Calculated properties

1. CsGeF3 in R3c, #161: r2SCAN+SOC volume 22 Å3/atom
2. PtGaGe in F-43m, #216: AM05 volume 18 Å3/atom
3. Al4Ge in I4/m, #87: r²SCAN volume 16 Å3/atom
4. InScCu2O2Te2 in P4mm, #99: MS0 volume 18 Å3/atom
5. Ba2Au4ZnGaIn2 in C222: SOGGA volume 24 Å3/atom
6. Cd4ZnGa in P4/mmm, #123: TM volume 19 Å3/atom
7. cubic pyrochlore calcium pyrotantalate, -1.5% uniaxial strain along [111]: MS0 volume 13 Å3/atom; vs measured: unstrained Ca2Ta2O7 (Fd-3m): volume = 12.67 Å³/atom (diffraction)
8. La3Zn2Ga in P4/mmm, #123, -1.5% biaxial strain in the (100) plane: GGA-PBEsol volume 25 Å3/atom